Sc5Ta2N5 (I4/mmm, #139), compare: mixture | DFT-PBEsol | volume in PBEsol 12.52 Å³ per atom | formation energy in PBEsol -1.655 eV per atom
Al2Si2O7 (P21/c), compare: mixture | DFT-PBEsol | volume in PBEsol 9.44 Å³ per atom | formation energy in PBEsol -2.916 eV per atom; vs observed: Al2Si2O7 (metakaolinite): formation enthalpy -3341 kJ/mol (298 K)
La5Si4 (P6/mmm), compare: mixture | DFT-PBEsol | volume in PBEsol 25.79 Å³ per atom | formation energy in PBEsol -0.704 eV per atom | largest moment on an atom in PBEsol 0.00 μB; vs observed: La5Si4 (P41212): volume 27.78 Å³/atom (diffraction)
NbPtAl (F-43m, #216), compare: mixture | DFT-PBEsol | volume in PBEsol 18.14 Å³ per atom | formation energy in PBEsol -0.660 eV per atom
Ta8CuAu3 (Pmmm, #47), compare: mixture | DFT-PBEsol | volume in PBEsol 16.85 Å³ per atom | formation energy in PBEsol -0.090 eV per atom
FeCoAs (P-62m, #189), compare: mixture | DFT-PBEsol | volume in PBEsol 11.89 Å³ per atom | formation energy in PBEsol -0.170 eV per atom | largest moment on an atom in PBEsol 2.10 μB
Nb13Co11Ge12 (Pm, #6), compare: mixture | DFT-PBEsol | volume in PBEsol 14.03 Å³ per atom | formation energy in PBEsol -0.500 eV per atom | largest moment on an atom in PBEsol 0.00 μB
ZnHfO3 (R-3c, #167), compare: mixture | DFT-PBEsol | volume in PBEsol 11.73 Å³ per atom | formation energy in PBEsol -2.636 eV per atom
K2BeSiS4 (P2/c, #13), compare: mixture | DFT-PBEsol | volume in PBEsol 23.77 Å³ per atom | formation energy in PBEsol -1.121 eV per atom
Hf3TaMo4C8 (P6_3/mmc, #194), compare: mixture | DFT-PBEsol | volume in PBEsol 10.84 Å³ per atom | formation energy in PBEsol -0.555 eV per atom
Tl2Ag2HfTe4 (P4_2/mcm, #132), compare: mixture | DFT-PBEsol | volume in PBEsol 31.39 Å³ per atom | formation energy in PBEsol -0.346 eV per atom
MgVOsIr (F-43m, #216), compare: mixture | DFT-PBEsol | volume in PBEsol 13.76 Å³ per atom | formation energy in PBEsol -0.239 eV per atom
Sn16OTe15 (Im-3m, #229), compare: mixture | DFT-PBEsol | volume in PBEsol 30.07 Å³ per atom | formation energy in PBEsol -0.268 eV per atom
rock salt HfN, compare: structure | DFT-PBEsol | volume in PBEsol 11.40 Å³ per atom | formation energy in PBEsol -1.875 eV per atom; vs observed: volume 11.53 Å³/atom (diffraction), formation enthalpy -369.3 kJ/mol (298 K)
CaAuSb (P63mc), compare: elements | DFT-PBEsol | volume in PBEsol 23.71 Å³ per atom | formation energy in PBEsol -0.840 eV per atom; vs observed: CaAuSb (P63/mmc): volume 23.85 Å³/atom (diffraction)
CsBa11Th4Au24Zn8 (P6/mmm, #191), compare: mixture | DFT-PBEsol | volume in PBEsol 26.00 Å³ per atom | formation energy in PBEsol -0.582 eV per atom
HfCo2B2 (I4/mmm, #139), compare: mixture | DFT-PBEsol | volume in PBEsol 9.89 Å³ per atom | formation energy in PBEsol -0.753 eV per atom
Mg5Tc2N8 (Pm, #6), compare: mixture | DFT-PBEsol | volume in PBEsol 13.62 Å³ per atom | formation energy in PBEsol -0.514 eV per atom
Hf2AlN MAX phase, compare: mixture | DFT-PBEsol | volume in PBEsol 15.41 Å³ per atom | formation energy in PBEsol -1.164 eV per atom
SnSO4 (Pnma, #62), compare: mixture | DFT-PBEsol | volume in PBEsol 13.90 Å³ per atom | formation energy in PBEsol -1.446 eV per atom; vs observed: volume 13.87 Å³/atom (diffraction), formation enthalpy -887 kJ/mol (298.15 K)
TcTe7S4O27F (P1, #1), compare: mixture | DFT-PBEsol | volume in PBEsol 14.52 Å³ per atom | formation energy in PBEsol -1.210 eV per atom | largest moment on an atom in PBEsol 2.04 μB
TiMoAl2Si2 (F222, #22), compare: mixture | DFT-PBEsol | volume in PBEsol 14.48 Å³ per atom | formation energy in PBEsol -0.446 eV per atom
Mo3Ge2Si4 (Fmmm, #69), compare: mixture | DFT-PBEsol | volume in PBEsol 13.79 Å³ per atom | formation energy in PBEsol -0.462 eV per atom
NiAs-type BaO, compare: structure | DFT-PBEsol | volume in PBEsol 19.87 Å³ per atom | formation energy in PBEsol -2.594 eV per atom; vs observed: BaO (NaCl type, Fm-3m): formation enthalpy -553.5 kJ/mol (298 K)
Th7Co4Ge2Si7 (Pm), compare: mixture | DFT-PBEsol | volume in PBEsol 19.94 Å³ per atom | formation energy in PBEsol -0.782 eV per atom | largest moment on an atom in PBEsol 0.00 μB
ErRu3Si2 (Imma, #74), compare: mixture | DFT-PBEsol (remark: 4f levels left out) | volume in PBEsol 15.45 Å³ per atom | formation energy in PBEsol -0.681 eV per atom
CsTa3Si6N12 (P-62m, #189), compare: mixture | DFT-PBEsol | volume in PBEsol 12.97 Å³ per atom | formation energy in PBEsol -1.192 eV per atom | largest moment on an atom in PBEsol 0.00 μB
TaS (P-6m2, #187), compare: mixture | DFT-PBEsol | volume in PBEsol 15.00 Å³ per atom | formation energy in PBEsol -0.853 eV per atom
Cs11Sb3O13 (P1, #1), compare: mixture | DFT-PBEsol | volume in PBEsol 27.70 Å³ per atom | formation energy in PBEsol -1.503 eV per atom
Zr4Mn3Fe3Co2 (P-6m2, #187), compare: elements | DFT-PBEsol | volume in PBEsol 13.52 Å³ per atom | formation energy in PBEsol -0.267 eV per atom | largest moment on an atom in PBEsol 1.38 μB
CuSe (P6_3mc, #186), compare: structure | DFT-PBEsol | volume in PBEsol 19.59 Å³ per atom | formation energy in PBEsol -0.091 eV per atom; vs observed: CuSe (P63/mmc): volume 19.31 Å³/atom (diffraction); CuSe (α, P63/mmc): formation enthalpy -39.5 kJ/mol, or -0.205 eV/atom (298.15 K, direct synthesis calorimetry)
CsCu5AuP2 (P4/mmm, #123), compare: mixture | DFT-PBEsol | volume in PBEsol 18.18 Å³ per atom | formation energy in PBEsol -0.178 eV per atom